DFT (PBEsol) predicts that Sc2In2GaN5 (space group R3m) has an electron effective mass m* of 0.47 m_e.

GFN1-xTB (tight binding) gives PbSi5N8 (space group Pm) a modulus of rigidity (Hill average) of 62.59 GPa, a modulus of elasticity (Hill average) of 164.1 GPa, an isotropic Poisson ratio (VRH) of 0.311, a longitudinal sound velocity vl (polycrystalline) of 7.189 km s⁻¹ and a transverse wave speed cT in a polycrystalline solid of 3.764 km s⁻¹.

As measured, unstrained FePd3 (Cu3Au type (L1_2), Pm-3m) has a saturation moment per atom of 0.975 μB. WC predicts that L12 FePd3 (space group Pm-3m) (biaxially strained by +1.2% in the (001) plane) has a magnetic moment per atom of 1.08 μ_B/atom.

r²SCAN+D4 predicts that LuGaO3 (space group R-3) has a modulus of rigidity (Hill average) of 71.91 GPa, a modulus of elasticity (Hill average) of 192.1 GPa, an elastic constant C11 of 324.6 GPa, an elastic constant C12 of 172.9 GPa and an elastic constant C13 of 122.9 GPa.

DFT (PBEsol) gives PtNiGe (space group P63/mmc) (at 10 GPa) a DOS at the Fermi level of 0.630 states/eV per atom.

DFT (PBE) predicts that SrRuO3 (space group C2/m) has a ΔHf of -1.79 eV per atom.

DFT (PBEsol) predicts that SrC2N2S2 (space group C2/c) (-2.4% uniaxial strain along [010]) has a strain-induced change in total energy of 1.042 meV atom⁻¹ and a σ (uniaxial, tension positive) of -0.700 GPa.

In the lab, LuH2 (Fm-3m) shows a formation enthalpy of -208 kJ/mol. DFT-LDA gives fluorite-type lutetium dihydride (space group Fm-3m) a ΔHf of -0.85 eV per atom.

DFT (PBEsol) gives Fe2CS (space group Pmc21) a volume of 9.7 A^3/atom.

LDA (VWN) gives PtHfS4 (space group P3m1) an electron effective mass m* of 0.54 m_e.

DFT (PBEsol) predicts that ZrSi4C3Ge2 (space group R3m) (at 3 GPa) has a unit cell dimension a of 3.039 angstrom, a unit-cell parameter c of 51.57 angstrom, a mass per unit volume of 4.649 g/cc, an average nearest-neighbor distance of 2.083 angstrom, a smallest first-neighbour distance of carbon of 1.846 angstrom and a longest C bond length in the first coordination shell of 1.915 angstrom.

PET-OMat-S (machine-learned potential) predicts that Ga8Zr (space group I4/mmm) has a ΔHf of -0.09 eV per atom.

GFN1-xTB (tight binding) gives Ga3PAs2 (space group Cm) (Cm ordering, 44% unlike pairs) a volume of 23.4 A^3/atom.

DFT (PBE) gives TiHfGe2 (space group Cmmm) a longest Hf bond length in the first coordination shell of 3.137 angstrom.

PET-OMat-S (machine-learned potential) predicts that GaAlAsSb (space group P3m1) (remark: without LO-TO splitting) has a top zone-centre optical mode of 313 cm-1.

In the lab, WSe2 (hexagonal, P63/mmc) at ambient pressure shows a = 3.28, c = 12.98 Å and a density of 9.2 g/cm³ (298 K). PBE+D3(BJ) predicts that 2H-tungsten diselenide (at 1.5 GPa) has a unit cell dimension a of 3.264 angstrom, a unit-cell parameter c of 12.58 angstrom, a mass per unit volume of 9.776 g/cc, an average nearest-neighbor distance of 2.530 angstrom, a smallest first-neighbour distance of tungsten of 2.530 angstrom and a longest W bond length in the first coordination shell of 2.530 angstrom.

When KGaO2 (Pbca) at ambient pressure is measured, the volume is 15.07 Å³/atom (diffraction). WC gives KGaO2 (space group Fd-3m) (at 5 GPa) a volume of 18.3 A^3/atom.

DFT (PBEsol) predicts that NbHfO4 (space group P-4m2) has a N(E) within ~0.2 eV of EF of 0.641 states/eV per atom.

In experiments on Mo0.25W0.75S2 (alloy, P63/mmc), the band gap is 2.27 eV (1 layer, 300 K, scanning tunnelling spectroscopy). DFT (PBEsol) gives MoW3S8 (space group P-6m2) (applied [1-100]–[0001] shear of +2.25%) a calculated lowest direct band-gap energy E_dir of 1.528 eV.

DFT (PBE) predicts that Ir6PbGe (space group P-6m2) has a ΔHf of 0.33 eV per atom.

PET-MAD-S 1.6 (machine-learned potential) gives NbTaTi2N4 (space group P2/m) a ΔHf of -1.55 eV per atom.

DFT-LDA gives Hf2SrBaO6 (space group Imm2) (at 20 GPa) an electron effective mass m* of 0.56 m_e.

revPBE gives Ba2CsAsCl2 (space group P-6m2) an electron effective mass m* of 0.37 m_e.

DFT (PBE) gives KAg2AuO2 (space group Imm2) a volume of 20.8 A^3/atom.

DFT (PBEsol) predicts that zinc-blende AlAs (space group F-43m) (-0.75% uniaxial strain along [111]) has a lowest Γ-point phonon frequency excluding acoustic modes (imaginary reported as negative) of 354.6 cm-1.

MACE-MPA-0 (machine-learned potential) gives AlRuLa2O6 (space group P4/mmm) a volume of 11.9 A^3/atom.

DFT (PBE) predicts that Ti3Co3GeSi2 (space group P-62m) (-0.8% biaxial strain in the (0001) plane) has a unit cell dimension a of 6.002 angstrom, a unit-cell parameter c of 3.804 angstrom, a mass per unit volume of 6.286 g/cc, an average nearest-neighbor distance of 2.412 angstrom, a smallest first-neighbour distance of germanium of 2.413 angstrom and a longest Ge bond length in the first coordination shell of 2.662 angstrom.

DFT (PBEsol) predicts that BaAl2HfO6 (space group R32) (at 12 GPa) has a hole eff. mass (directional harmonic avg.) of 1.025 m_e.

DFT (PBEsol) predicts that Ti2SiGe (space group P21/m) (biaxially strained by -0.5% in the (001) plane) has a N(E) within ~0.4 eV of EF of 0.450 states/eV per atom, a strain-induced change in total energy of 0.579 meV atom⁻¹ and a half-trace of the in-plane stress tensor (compression negative) of -1.316 GPa.

As measured, CaF2 (Fm-3m) has a volume of 13.58 Å³/atom (diffraction). DFT (PBEsol) gives calcium fluoride (space group Fm-3m) a volume of 13.3 A^3/atom.

DFT (PBEsol) gives tetragonal TiSnO3 a hole eff. mass (directional harmonic avg.) of 0.458 m_e, a modulus of rigidity (Hill average) of 38.43 GPa, a modulus of elasticity (Hill average) of 98.81 GPa, an elastic constant C11 of 198.5 GPa and an elastic constant C12 of 89.68 GPa.

DFT (PBEsol) gives ZnCdO2 (space group R-3m) (at 12 GPa) a calculated E_gap of 0.15 eV.